Simulation summary

Calculations on awaruite (FeNi3) (on the lattice of Ni3Al) with MACE-MPA-0 (machine-learned potential) yield a polycrystalline shear modulus in the Voigt-Reuss-Hill approximation of 98.80 GPa, a modulus of elasticity (Hill average) of 254.3 GPa, a C11 of 290.2 GPa, a C12 of 153.2 GPa and a C44 of 126.3 GPa. Experiment gives unstrained FeNi3 (Pm-3m) a C11 of 246 GPa (298 K), a C12 of 153.8 GPa (rectangular parallelepiped resonance) and a C44 of 123 GPa (rectangular parallelepiped resonance).

Calculations on W3Ti2Si4 (space group C2/m) with MACE-MPA-0 (machine-learned potential) yield a polycrystalline shear modulus in the Voigt-Reuss-Hill approximation of 68.99 GPa, a modulus of elasticity (Hill average) of 187.1 GPa, a Poisson's ratio νH in the Hill approximation of 0.356, a longitudinal sound velocity vl (polycrystalline) of 5.644 km/s, a polycrystalline transverse sound velocity of 2.670 km/s and a ΘD (elastic) of 367.0 K.

With SevenNet-0 (machine-learned potential), we obtain for trigonal AlCu2ScO4 (space group P312, No. 149) a polycrystalline shear modulus in the Voigt-Reuss-Hill approximation of 52.96 GPa, a modulus of elasticity (Hill average) of 140.8 GPa, a C11 of 197.9 GPa, a C12 of 66.67 GPa, a C13 of 90.91 GPa and a C33 of 432.4 GPa.

With GFN1-xTB (tight binding), we obtain for trigonal ordered Si0.5Ge0.5 (space group P-3m1, No. 164) a polycrystalline shear modulus in the Voigt-Reuss-Hill approximation of 37.69 GPa, a modulus of elasticity (Hill average) of 97.42 GPa, a C11 of 136.2 GPa, a C12 of 56.50 GPa, a C13 of 41.42 GPa and a C33 of 152.8 GPa.

Calculations on SnGe2Si3N8 (space group Pm) with PBEsol yield a polycrystalline shear modulus in the Voigt-Reuss-Hill approximation of 79.62 GPa and a modulus of elasticity (Hill average) of 204.2 GPa.

Calculations on orthorhombic TiNb3O8 (space group Cmmm, No. 65) with MACE-MPA-0 (machine-learned potential) yield a polycrystalline shear modulus in the Voigt-Reuss-Hill approximation of 82.00 GPa and a modulus of elasticity (Hill average) of 219.7 GPa.

With Stillinger-Weber (force field), we obtain for trigonal ordered Hg0.5Zn0.5S (space group P3m1, No. 156) a polycrystalline shear modulus in the Voigt-Reuss-Hill approximation of 28.06 GPa, a modulus of elasticity (Hill average) of 75.94 GPa, a C11 of 129.8 GPa, a C12 of 67.08 GPa, a C13 of 63.12 GPa and a C33 of 128.7 GPa.

Calculations on trigonal ordered In0.5Ga0.5Sb (space group P3m1, No. 156) with LDA yield a polycrystalline shear modulus in the Voigt-Reuss-Hill approximation of 26.55 GPa, a modulus of elasticity (Hill average) of 67.66 GPa, a C11 of 86.89 GPa, a C12 of 34.00 GPa, a C13 of 25.21 GPa and a C33 of 107.0 GPa.

With SevenNet-l3i5 (machine-learned potential), we obtain for monoclinic Co3Ru3MoTi (space group Pm, No. 6) a polycrystalline shear modulus in the Voigt-Reuss-Hill approximation of 54.32 GPa and a modulus of elasticity (Hill average) of 151.6 GPa.

With PBEsol, we obtain for wurtzite HgTe a polycrystalline shear modulus in the Voigt-Reuss-Hill approximation of 13.69 GPa, a modulus of elasticity (Hill average) of 37.00 GPa, a C11 of 60.96 GPa, a C12 of 35.54 GPa, a C13 of 27.01 GPa and a C33 of 72.59 GPa. In the lab, HgTe (F-43m) shows a shear modulus of 14.6 GPa (290 K, Hill average from single-crystal stiffnesses) and a Young's modulus of 39.4 GPa (290 K, Hill average from single-crystal stiffnesses).

With PET-OMat-S+D3(BJ) (machine-learned potential), we obtain for trigonal ordered InAs0.5Sb0.5 (space group P3m1, No. 156) a polycrystalline shear modulus in the Voigt-Reuss-Hill approximation of 17.94 GPa, a modulus of elasticity (Hill average) of 47.54 GPa, a C11 of 73.53 GPa, a C12 of 32.89 GPa, a C13 of 27.61 GPa and a C33 of 84.29 GPa.

Calculations on cubic Co4MoTi (space group F-43m, No. 216) with EAM (force field) yield a polycrystalline shear modulus in the Voigt-Reuss-Hill approximation of 68.24 GPa, a modulus of elasticity (Hill average) of 180.0 GPa, a C11 of 236.6 GPa, a C12 of 130.4 GPa and a C44 of 80.70 GPa.

Calculations on wurtzite CdSe (space group P63mc, No. 186) with revPBE+D3(BJ) yield a polycrystalline shear modulus in the Voigt-Reuss-Hill approximation of 10.09 GPa, a modulus of elasticity (Hill average) of 28.43 GPa, a C11 of 65.62 GPa, a C12 of 49.17 GPa and a C13 of 40.90 GPa. As measured, CdSe (P63mc) has a shear modulus of 15.3 GPa, a Young's modulus of 50 GPa, a C11 of 74.9 GPa (single crystal, 300 K), a C12 of 45.2 GPa (hexagonal, single crystal, constant electric field) and a C13 of 39.3 GPa (at room temperature, on a single crystal).

Calculations on FeRhPdAl (space group Pmmm) with MACE-MPA-0 (machine-learned potential) (remark: not the ground state) yield a polycrystalline shear modulus in the Voigt-Reuss-Hill approximation of 44.84 GPa, a modulus of elasticity (Hill average) of 124.5 GPa, a Poisson's ratio νH in the Hill approximation of 0.388, a longitudinal sound velocity vl (polycrystalline) of 5.320 km/s, a polycrystalline transverse sound velocity of 2.273 km/s and a ΘD (elastic) of 317.5 K.

With MACE-MPA-0+D3(BJ) (machine-learned potential), we obtain for monoclinic ordered InTe0.5Se0.25S0.25 (space group Pm, No. 6) a polycrystalline shear modulus in the Voigt-Reuss-Hill approximation of 11.69 GPa, a modulus of elasticity (Hill average) of 29.93 GPa and a Poisson's ratio νH in the Hill approximation of 0.281.

With Stillinger-Weber (force field), we obtain for trigonal Zn2Cd4S3Se3 (space group P3m1, No. 156) a polycrystalline shear modulus in the Voigt-Reuss-Hill approximation of 36.67 GPa, a modulus of elasticity (Hill average) of 92.59 GPa, a C11 of 116.4 GPa, a C12 of 42.09 GPa, a C13 of 36.61 GPa and a C33 of 120.9 GPa.